Calculated properties

Calculations on In4Se5S [I-4m2, no. 119] with r2SCAN+rVV10 yield a bulk modulus of 50 GPa.

Calculations on Fe2Rh3Pd [P4/mmm] with r²SCAN yield a theoretical band gap of 0.00 eV.

With r²SCAN, we obtain for the Ti3Ge (0 0 1) surface [I4/mmm, no. 139] a surface energy of 1.71 J/m2.

With r2SCAN+U+rVV10, we obtain for the W2In2O7 (0 1 0) surface [P2_1/c, no. 14] an ionization energy of 4.91 eV.

With r²SCAN, we obtain for SnTa3B [Cmcm, no. 63] a bulk modulus of 155 GPa.

With r2SCAN (on a learned potential's structures, which DFT didn't relax again where its forces were small, with any size correction from that potential's own relaxations), we obtain for Al3GaO6 [R3, no. 146] (ion: Cu, by: interstitial, directions: 1) a migration barrier for interstitial Cu along the easiest path of 1.25 eV.

With RPBE, we obtain for the Zn3Cu2Ni2Ge (1 1 0) surface [P4/mmm, no. 123] (remark: on (110), next to Cu and Ni) a barrier to splitting gaseous H2 in RPBE of 0.47 eV, a transition-state energy for splitting H2 in RPBE of 0.47 eV and an energy of H2's fragments side by side in RPBE of 0.19 eV.

With r²SCAN, we obtain for Ir2SnAs4Te [Pnnm] a net magnetic moment of 0.00 μB/atom.

Calculations on Ag2PbBeS4 [I-4] with r2SCAN+rVV10 yield a net magnetic moment of 0.00 μB/atom.

With r²SCAN, we obtain for MoV3C3 [I-43m, no. 217] a shear modulus of 177 GPa and a Young's modulus of 432 GPa.

With r2SCAN+rVV10, we obtain for In9Mg [P-6m2, no. 187] a formation energy of 0.00 eV/atom.

Calculations on CuLiRb2SeS [Pmm2, no. 25] with rev-vdW-DF2 yield a volume of 23.7 Å³/atom.

With r²SCAN, we obtain for CsSc3Th2Se6 [R-3m] a volume of 25.2 Å³/atom.

Calculations on the Al2Ni3Si3 (10-11) surface [R-3m, no. 166] (non-spin-polarized) with r²SCAN yield a surface energy of 1.62 J/m2.

With r²SCAN, we obtain for W8Ti2CsSi20N40 [Pm, no. 6] a volume of 13.3 Å³/atom.

With r2SCAN+rVV10, we obtain for MgAg2SiSe4 [I-42m, no. 121] a shear modulus of 14 GPa and a Young's modulus of 38 GPa.

Calculations on rhombohedral TiBaO3 with the study of doping limits (r2SCAN, against HSE06's band edges) yield a p-type doping limit above the valence-band top of 1.05 eV and a n-type doping limit below the conduction-band bottom of -0.58 eV.

With the study of doping limits (r2SCAN, against HSE06's band edges), we obtain for MgSc8S16H6 [C2, no. 5] a p-type doping limit above the valence-band top of 0.96 eV, a n-type doping limit below the conduction-band bottom of 1.23 eV and a lower doping limit of 0.96 eV.

Calculations on TiCs2As2 [Ibam, no. 72] with r2SCAN+rVV10 yield a density of 4.20 g/cm³, an energy above competing phases of -66 meV/atom and a cohesive energy of 3.35 eV/atom.

With r²SCAN, we obtain for V8TaSn2GdO28 [Pc, no. 7] (remark: the magnetic order is undecided) a net magnetic moment of 0.17 μB/atom.

Calculations on YKSiS4 [P2_1, no. 4] with PBEsol ΔSCF, scaled to measurement yield an energy of Ce³⁺'s lowest 4f-5d absorption of 2.90 eV and an energy of Ce³⁺'s 5d-4f emission of 2.58 eV.

With r²SCAN, we obtain for the Al4MnMgTe8 (1 1 0) surface [P-4, no. 81] (remark: on the second side of (110), N next to Al, H to Te) a barrier to splitting gaseous NH3 in r2SCAN of 0.25 eV, a barrier to splitting adsorbed NH3 in r2SCAN of 1.69 eV, a transition-state energy for splitting NH3 in r2SCAN of 0.25 eV and an energy of NH3's fragments side by side in r2SCAN of -0.43 eV.

With r²SCAN, we obtain for Co7Ti4Si4 [P-43m, no. 215] a net magnetic moment of 0.34 μB/atom.

With r²SCAN, we obtain for the HgAu7 (0 0 1) surface [I4/mmm, no. 139] a surface energy of 0.82 J/m2.